When zinc-blende beryllium telluride is calculated with PBE+D3, the calculated band gap is 1.9 eV. As measured, it has a band gap of 2.8 eV (indirect). When BGO (bismuth germanate) is calculated with PBEsol, the volume is 15 Å³ per atom. Experiment gives it a volume of 15.22 Å³/atom (diffraction). We ran r²SCAN with independent particles and r²SCAN's gap, at 589 nm on rock-salt sodium fluoride (Fm-3m, No. 225) (r2SCAN-optimized structure) and found that its refractive index is 1.36 and its birefringence is 0.000. Experimentally, it has a refractive index of 1.327 (villiaumite, at 589 nm). We ran HSEsol on CeIr2 (Fd-3m) and found that its lattice constant a is 7.573 Å. When CeIr2 (Fd-3m) is measured, a = 7.571 Å (C15 Cu2Mg type). When kyawthuite (bismuth antimonate) (C2/c, No. 15) is calculated with r²SCAN (remark: the highest of several in any direction), the LO phonon at Γ is 750 cm⁻¹. When alpha-aluminum oxide (R-3c, No. 167) is calculated with SCAN, the elastic constant C33 is 514 GPa, the elastic constant C44 is 154 GPa and the elastic constant C66 is 172 GPa. Experimentally, it has a C33 of 499.11 GPa (trigonal, single crystal, 300 K), a C44 of 146 GPa (sapphire (corundum), 298 K) and a C66 of 170.5 GPa (corundum, single crystal). We ran AM05 on CsCl-type ZrRu and found that its magnetic moment is 0.0 μB per atom. We ran PBE on MoI2 (Cmce) (remark: it relaxed far from the starting structure) and found that its lattice constant a is 17.476 Å, its lattice constant b is 12.877 Å and its lattice constant c is 12.868 Å. In experiments on it, a = 15.803, b = 12.562, c = 12.562 Å (diffraction, on the paper's own axes). We ran r²SCAN on wurtzite ZnO (P63mc) (on the r2SCAN+rVV10 structure) (remark: of the electrons alone, at long wavelengths) and found that its refractive index is 2.09 and its birefringence is 0.0144. In experiments on ZnO (P63mc), the refractive index is 2.01 (at 633 nm) and the size of the birefringence is 0.016 (zincite, at 589 nm, natural crystal, 99.63% ZnO). We ran HSEsol on La2S3 (lanthanum sesquisulfide) (Pnma, No. 62) and found that its lattice constant a is 7.514 Å, its lattice constant b is 4.118 Å and its lattice constant c is 15.709 Å. In experiments on it, a = 7.66, b = 4.22, c = 15.95 Å (diffraction, on the paper's own axes). We ran revTPSS on marcasite-type iron diselenide and found that its spin moment of Fe is 0.00 μB. We ran RPA on FeB-type YNi (r2SCAN-optimized structure) and found that its cohesive energy is 4.70 eV per atom.